HCdOCl(11-20) surface [P63mc], t_film = 9.1 Å; r²SCAN; separation of the film's two opposite outermost atomic planes 8.033 Å; shortest interatomic distance 0.964 Å
rock-salt ScN [Fm-3m]; PET-MAD-S 1.6 (machine-learned potential); cell volume per atom 11 Å^3/atom [experimental value: volume = 11.46 Å³/atom (diffraction)]
Al2PAs [R3m], In-on-Al substitution (next to 1 As and 3 P), 1 out of 14; PW91 (remark: doubtful: it includes the strain energy of another functional's geometry); substitution energy E_sub 0.7 eV
chalcopyrite CuInS2 [I-42d]; PBEsol+D3; calculated energy gap between occupied and unoccupied states 0.111 eV